DFT results

RuNi3Mg6 in R32, no. 155 by r2SCAN meta-GGA => average volume per atom 16 Å³/atom
WZnSr2O6 in C2/m, no. 12 by HSE06 hybrid DFT => net spin moment 0.0 μB per atom
Lu2ReB6 in Pmma by r2SCAN meta-GGA => formation energy per atom -0.7 eV/atom
GaVFe2 in Fm-3m, no. 225, double counting: fixed, kelvin: 600 by PBEsol+DMFT at 600 K with a fixed double counting => minimum of the magnetic-ion character at the VBM and at the CBM (DMFT, 0 if gapless or if the gap is set by a wide band) 0.0 %
CuO in P6222 by DFT (PBE) => mass per unit volume 6.50 g cm⁻³, E_compound − E_competing phases 101 meV/atom, cohesive energy Ec 3.79 eV/atom, total DOS at the Fermi energy 0.53 per eV per atom; vs measured: CuO (C2/c): density = 6.4 g/cm³ (293 to 298 K), cohesive energy = 741 kJ/mol (heats of formation)
TaNa4O4Cl in C2/c, no. 15 by DFT (PBE) => mass per unit volume 3.96 g cm⁻³, E_compound − E_competing phases 7 meV/atom, cohesive energy Ec 4.78 eV/atom
MgAc2O4 in Cmce, no. 64 by HSE06 hybrid DFT => net spin moment 0.0 μB per atom
Rb6Ag2OS in Fm-3m by HSE06 hybrid DFT => computed minimum direct energy gap 1.59 eV, mass per unit volume 3.02 g cm⁻³, E_compound − E_competing phases 95 meV/atom
β-MnO2 in P42/mnm, no. 136 by r2SCAN meta-GGA => G-modulus 118.5 GPa, elastic modulus 308 GPa
VO in Pmmn, no. 59 by DFT (PBE) => average volume per atom 10 Å³/atom; vs measured: VO (Fm-3m): volume = 8.57 Å³/atom (diffraction)
Hf3Li2O7 in P63, no. 173 by HSE06 hybrid DFT => formation energy per atom -3.2 eV/atom
Fe2NiS2 in C2, no. 5 by r2SCAN+rVV10 => net spin moment 0.0 μB per atom